Simulation summary

Formula, Symmetry, Theory, Result, measured
Cr2Sr3O6, "I4/mmm, tetragonal", r²SCAN+U, formation energy -2.76 eV/atom, -
(33-1)-oriented Mg3TeSe2 surface, "Cc, monoclinic", r²SCAN+rVV10, surface energy 0.57 J/m2, -
CH4O2N2, P212121, r²SCAN+D4, volume 8.0 Å³/atom, "volume 8.18 Å³/atom (100 K, diffraction)"
CsCl-type RuSc, -, derived from the RPA on the volume (on r²SCAN's orbitals), density by the RPA 7.40 g/cm³, density 7.4 g/cm³ (B2)
chalcopyrite SnMgAs2, -, HSEsol, calculated band gap 1.28 eV, -
MnBa3N3, "P63/m, hexagonal", "PBEsol+DMFT at 600 K, paramagnetic", "mass enhancement by DMFT 2.35; electronic heat capacity coefficient γ by DMFT, per formula unit 27.0 mJ/(mol K²); instantaneous local moment by DMFT 2.05 μB; lasting local moment by DMFT 1.21 μB; paramagnet's gap by DMFT 0.0 eV", -
Mg4PdPt, I422, DFT (r2SCAN), formation energy -0.64 eV/atom, -
La12Ni6Pb, Im-3, DFT (r2SCAN), bulk modulus 38 GPa, -
Cr4TiZr, "P-3m1, trigonal", "PBEsol+DMFT at 600 K with a fixed double counting, paramagnetic", "paramagnet's gap by DMFT 0.0 eV; mass enhancement by DMFT 1.28; electronic heat capacity coefficient γ by DMFT, per formula unit 11.6 mJ/(mol K²); largest instantaneous local moment along one axis by DMFT 2.11 μB; paramagnet's largest lasting local moment along one axis by DMFT 0.30 μB", -
Ti5B6, "Cmmm, orthorhombic", DFT (r2SCAN), formation energy -0.96 eV/atom, -
Mg3N2, "Ia-3, cubic", DFT (r2SCAN), density 2.74 g/cm³; energy above competing phases -366 meV/atom; cohesive energy 3.86 eV/atom, "density 2.71 g/cm³ (cubic, 298 K), cohesive energy 442.96 kcal/mol (enthalpy of atomisation at 298.15 K)"
TeSe3O9, "Cc, monoclinic", hybrid DFT (HSE06), calculated least direct gap 3.70 eV; calculated band gap with spin-orbit coupling 3.66 eV, -